Crystal & Space group & experiment & Method & Remark & Volume [Å³ per atom] \\
\hline
YSc4AlGaN7 & #8 & - & SevenNet-0 (machine-learned potential) & - & 11.4 \\
VCoCu & #44 & - & r²SCAN+rVV10 & - & 11.3 \\
MnFePdNi3Pt2 & Amm2 & - & MACE-MPA-0 (machine-learned potential) & - & 13.3 \\
HfB2 & #65 & HfB2 (P6/mmm): volume 9.90 Å³/atom (diffraction) & PBE & - & 10.0 \\
Ga4Se3S & Cm & - & rev-vdW-DF2 & - & 24.1 \\
NbSe2Br2 & #2 & volume 26.08 Å³/atom (293 K, diffraction) & PET-OMat-S+D3(BJ) (machine-learned potential) & - & 25.3 \\
CuSn4 & Ccce & - & PET-OMat-S (machine-learned potential) & - & 25.0 \\
In2NP & #156 & - & WC & - & 20.6 \\
Fe2PtPd & #47 & - & EAM (force field) & - & 13.0 \\
Ca3ZnO4 & #215 & - & PBE & doubtful & 16.4 \\
ScInAl2O6 & #8 & - & PBEsol & - & 11.4 \\
ZrO2 & P42/nmc & volume 11.13 Å³/atom (diffraction) & PET-OMat-S (machine-learned potential) & - & 11.6 \\
Cd2ZnS2Se & #156 & - & PBE & - & 25.1 \\
Sc4ZrTi2O12 & #148 & - & rigid-ion Morse (force field) & - & 11.4 \\
BaSe2 & #15 & volume 33.10 Å³/atom (diffraction) & PBE & - & 34.0 \\
YSi2TaO8 & #82 & - & PBEsol & - & 9.9 \\
CdHg3Se2Te2 & #35 & - & Stillinger-Weber (force field) & - & 30.8 \\
Nb2O5 & #55 & Nb2O5 (C2/c): volume 11.91 Å³/atom (diffraction) & MACE-MPA-0 (machine-learned potential) & - & 17.7 \\
YLaSi2O7 & #5 & - & MACE-MPA-0 (machine-learned potential) & - & 14.1 \\
Cd8S4Te3Se & #156 & - & Stillinger-Weber (force field) & - & 28.4 \\
Al2PSb & P3m1 & - & PET-MAD-S 1.6 (machine-learned potential) & - & 24.8 \\
SiCO4 & #9 & - & PBE & - & 11.0 \\
ScInAlN3 & P3m1 & - & PBEsol & - & 10.7 \\
AlBP2 & Cm & - & LDA & - & 15.3 \\
rock-salt GaN & #225 & GaN (P63mc): volume 11.52 Å³/atom (diffraction) & GFN1-xTB (tight binding) & - & 11.0 \\
GeSc2TiO6 & R3 & - & MACE-MPA-0 (machine-learned potential) & - & 12.2 \\
In4AlGaP3As3 & Cm & - & PBEsol & - & 24.9 \\
SnGe2SiO8 & #6 & - & PBE & - & 10.0 \\
Ga5SbP6 & #1 & - & PBEsol & - & 20.9 \\
Cd3Zn2Se4Te & #8 & - & PBE & - & 28.4 \\
orthorhombic GeS & - & volume 20.48 Å³/atom (diffraction) & PBE+rVV10L & - & 20.8 \\
Fe5Ni & Cmmm & - & PBE & - & 11.6 \\